DFT results

* CSi3 (space group P3m1), +1% uniaxial strain along [0001]: PET-OMAD-S (machine-learned potential) cell volume per atom 14.6 Å³/atom
* intermetallic IrCuAl4 (space group Cmmm): PBE cell volume per atom 16.9 Å³/atom
* intermetallic RuPt (space group P-6m2), +3% biaxial strain in the (11-20) plane: PET-OMat-S (machine-learned potential) cell volume per atom 15.2 Å³/atom
* fluorite MgF2 (space group Fm-3m): PET-OMAD-S (machine-learned potential) cell volume per atom 10.0 Å³/atom; vs experimental value: MgF2 (P42/mnm): volume = 10.73 Å³/atom (diffraction)
* lithium tungsten oxide Li4WO4 (space group I4/m), -1% uniaxial strain along [100]: PBEsol cell volume per atom 10.3 Å³/atom
* strontium chromium arsenide SrCr2As2 (space group I4/mmm), +1.2% uniaxial strain along [001]: PBE cell volume per atom 20.3 Å³/atom
* LiBiGe2O6 (space group P4/mmm), at 6 GPa: r2SCAN cell volume per atom 10.2 Å³/atom
* zinc bismuth tin oxide ZnBi2SnO6 (space group R3): PBE cell volume per atom 14.3 Å³/atom
* Zn3S2Se (space group Cc): LDA cell volume per atom 19.4 Å³/atom
* intermetallic MoAg (space group P-6m2): PBE cell volume per atom 16.7 Å³/atom
* vanadium thallium germanide V9TlGe2 (space group Pmmm): PBE cell volume per atom 14.2 Å³/atom
* zirconium manganese cobalt selenide Zr2MnCoSe2 (space group R3m), -2% biaxial strain in the (0001) plane: MACE-MPA-0 (machine-learned potential) cell volume per atom 16.9 Å³/atom